{"formula": "Li2O", "sg": "P42/mnm", "case": "+1.5% uniaxial strain along [100]", "xc": "PBEsol", "remark": "without LO-TO splitting", "highest Γ-point phonon frequency [cm-1]": 695, "experiment": "unstrained Li2O (antifluorite, Fm-3m): highest zone-centre phonon = 520 cm⁻¹ (powder, Raman spectroscopy)"}